Compound	Space group	Case	Method	Result	expt.
sodium ferrite	#12	uniaxial strain ∥ [001]: +2%, transverse dimensions constant	DFT-PBEsol	net magnetic moment 0.00 μB/atom	unstrained NaFeO2 (R-3m): saturation moment per atom 1.25 μB (in a saturating field, pulsed-field magnetization to 25 T)
SnSi3Ge4	#38	-	DFT-r2SCAN	lattice constant a 4.019 Å; lattice constant b 8.049 Å; lattice constant c 11.38 Å; density 4.452 g/cm³; mean distance to the nearest neighbour 2.426 Å; shortest distance from Ge to its first shell of neighbours 2.378 Å	-
TiW2	#65	(001) plane strained biaxially by +0.75%	revPBE	density of states within about 0.2 eV of the Fermi level 1.009 states/eV per atom; energy relative to the unstrained cell 1.874 meV/atom; mean in-plane stress, positive in tension 2.297 GPa	-
ErCoSb2	#63	-	DFT-PBE	volume 21.8 Å³/atom	-